Calculated properties

Nb4Si2CN (P-3m1) was studied in r2SCAN meta-GGA, where its bulk modulus equals 218 GPa.
Within GGA-PBEsol, CuNiAl₂ (Fm3̄m, no. 225) is found to have a bulk modulus of 154 GPa.
ZrVN (P4/nmm, no. 129) was studied in GGA-PBEsol, where its bulk modulus equals 233 GPa.
Within PET-OMAD-S (machine-learned potential), MgZnSSe (P3m1, no. 156) is found to have a bulk modulus of 58 GPa.
Within PET-OMAD-S (machine-learned potential), ScNi2 (Fd-3m) is found to have a bulk modulus of 146 GPa.
Within GGA-PBEsol, AlBN₂ (P3m1, no. 156) (-2.25% [11̄00] uniaxial strain) is found to have a bulk modulus of 263 GPa.
Ta₂WCu (P4/mmm, no. 123) was studied in r2SCAN meta-GGA, where its bulk modulus equals 220 GPa.
Within r2SCAN meta-GGA, fcc copper is found to have a bulk modulus of 164 GPa. As measured, it has a bulk modulus of 142 GPa (fcc).
gallium(III) sulfide (R3̄c, no. 167) was studied in GGA-PBEsol, where its bulk modulus equals 94 GPa. As measured, Ga2S3 (Cc) has a bulk modulus of 49 GPa (powder, high-pressure X-ray diffraction data of Lai et al.).
Within GGA-PBEsol, AlB2-type vanadium diboride (P6/mmm, no. 191) is found to have a bulk modulus of 299 GPa. In the lab, it shows a bulk modulus of 262 GPa (high-pressure X-ray diffraction).
Within DFT-LDA, HfNi2 (Fd-3m) (on the lattice of YNi2) is found to have a bulk modulus of 137 GPa.
rock-salt barium selenide (Fm3̄m, no. 225) (at p = 2 GPa) was studied in GGA-PBEsol, where its bulk modulus equals 49 GPa. In experiments on BaSe (NaCl type, Fm-3m) at ambient pressure, the bulk modulus is 36 GPa (mean cation polyhedral modulus, equals crystal's by symmetry).
Within GGA-PBEsol, ScGaAl2N4 (P-42m) (+3.6% biaxial strain in the (001) plane) is found to have a bulk modulus of 163 GPa.
NbVFe₂Sb₂ (P4̄m2, no. 115) was studied in GGA-PBEsol, where its bulk modulus equals 180 GPa.
CdCS3 (R-3c) was studied in GGA-PBEsol, where its bulk modulus equals 55 GPa.
Ta₂WRu (P4/mmm, no. 123) was studied in r2SCAN meta-GGA, where its bulk modulus equals 266 GPa.
Within GGA-PBEsol, α-GeTe (R3m) (-2% biaxial strain in the (0001) plane) is found to have a bulk modulus of 47 GPa. Experimentally, unstrained GeTe (R3m) has a bulk modulus of 49.9 GPa.
Within GGA-PBEsol, tetragonal Zr₂Fe is found to have a bulk modulus of 133 GPa.
Within GGA-PBEsol, CaCu5 (P6/mmm) is found to have a bulk modulus of 105 GPa.
Within PET-OMAD-S (machine-learned potential), WC-type hafnium monosulfide is found to have a bulk modulus of 158 GPa.
Within r2SCAN meta-GGA, MgCu₂ (P6/mmm, no. 191) (in the unit cell of LaCu₂) is found to have a bulk modulus of 11 GPa. In experiments on unstrained MgCu2 (Fd-3m), the bulk modulus is 88.8 GPa (single crystal, 200 K, adiabatic, from single-crystal elastic constants).
BeZnS₂ (P3m1, no. 156) (+1% [0001] uniaxial strain) was studied in GGA-PBEsol, where its bulk modulus equals 84 GPa.
Within GGA-PBEsol, ScCu₂ (I4/mmm, no. 139) is found to have a bulk modulus of 115 GPa.
rock-salt CsF (Fm-3m) was studied in DFT-LDA, where its bulk modulus equals 34 GPa. Measurements on it find a bulk modulus of 25 GPa (295 K, average of room-temperature measurements in Landolt-Börnstein).